DFT results

Task: estimate the HISS result for BaGeN2 (Cmce).
Answer: calculated Eg (HISS) 4.09 eV and calculated HISS minimum direct gap minus fundamental gap 0.00 eV

Q: What does HISS give for chalcopyrite CuGaS2 (I-42d)?
A: The calculated Eg (HISS) is 2.73 eV and the calculated HISS minimum direct gap minus fundamental gap is 0.00 eV.
Experiment gives CuGaS2 (I-42d) a band gap of 2.4 eV (chalcopyrite).